Calculated properties

crystal & symmetry & system & functional & remark & computed E_gap [eV] & lab value \\
\hline
intermetallic V2Ni & #69 & - & r2SCAN+rVV10 & - & 0.00 & - \\
wurtzite InSb & - & shear strain of +3.6% between the [1-100] and [0001] directions & HSE06 & doubtful: the gap is so narrow that the bands may be crossed or inverted & 0.12 & unstrained InSb (zinc blende, F-43m): band gap 0.24 eV \\
Zn2Rb2OSeS & #8 & - & HSE06 & - & 3.15 & - \\
Ga2AlSb3 & Cm & - & HSE06 & - & 0.92 & - \\
BeSe (beryllium selenide) & #129 & -0.5% [100] uniaxial strain & r2SCAN+D3(BJ) & - & 3.14 & unstrained BeSe (F-43m): band gap 4.0 eV \\
Ga2AlN3 (gallium aluminum nitride) & #119 & ε_biax = -1.5% in the (110) plane & HSE06 & - & 3.82 & Ga2AlN3 (alloy, P63mc): band gap 4.09 eV (film, photoluminescence peak) \\
Ga3AlPAs3 & Pmm2 & +3% biaxial strain in the (001) plane, other dimensions held & HSE06 & - & 1.39 & - \\
ordered Cs2AuSb0.5P0.5 & #38 & - & HSE06 & - & 1.56 & - \\
CdPbF6 & R-3 & - & DD-r2SCANH & - & 6.92 & - \\
MgCdZn2O4 & R3m & - & HISS & - & 2.81 & - \\
Ga3BP4 & #160 & -2% [0001] uniaxial strain & r2SCAN+D3(BJ)-ATM & - & 0.93 & - \\
IrAsTe & Pmn21 & -2% biaxial strain in the (100) plane & rSCAN & - & 0.40 & - \\
ScInS2 (scandium indium sulfide) & #160 & - & r2SCANh & - & 1.03 & - \\
Hf3Se4Te2 & #12 & -4.5% (100) biaxial strain, out-of-plane dimension fixed & HISS & - & 0.00 & - \\
SrPdO3 (strontium palladium oxide) & #12 & ε_biax = +2% in the (010) plane & HSE06 & - & 3.03 & - \\
Pb5SeTe4 & C2/m & - & HSE06 & - & 1.08 & - \\
PNbO4 & Cmcm & - & rev-vdW-DF2 & - & 1.94 & - \\
Mg4GeS5 & #79 & - & HSE06 & - & 1.78 & - \\
Mg2Si (magnesium silicide) & #225 & +2.4% strain along the [001] axis, no transverse cell relaxation & r2SCAN & - & 0.40 & unstrained Mg2Si (Fm-3m): band gap 0.77 eV (extrapolated to 0 K) \\
ordered Zr0.25Ti0.75C & #65 & - & HSE03 & - & 0.00 & - \\
Ti3B2 (titanium boride) & #127 & - & r2SCAN+SOC & - & 0.00 & - \\
BaRuAs (barium ruthenium arsenide) & #129 & ε_biax = -2% in the (001) plane & OFR2 & - & 0.00 & - \\
MgS (magnesium sulfide) & #160 & - & HSE06 & - & 4.54 & - \\
AlScPAs & #160 & - & HSE06 & - & 1.57 & - \\
TaWS4 (tantalum tungsten sulfide) & #187 & - & HSE06+D3(BJ) & - & 0.00 & - \\
GeS2 & #58 & - & r2SCANh & - & 0.79 & GeS2 (phase not stated): band gap 3.4 eV \\
LaAuO2 (lanthanum gold oxide) & #166 & - & HSE06 & - & 3.82 & - \\
intermetallic AuPdCuSn & #119 & - & HSEsol & - & 0.00 & - \\
BiSbO3 & #33 & +3% [100] uniaxial strain & r2SCAN & - & 2.81 & - \\
GaCuKBO4 & #82 & - & HSE06 & - & 2.79 & - \\
Sn2CSi5 & P-42m & - & HISS & - & 0.00 & - \\
Hf3Ti6CN2 & C2/m & - & HSE06 & - & 0.00 & - \\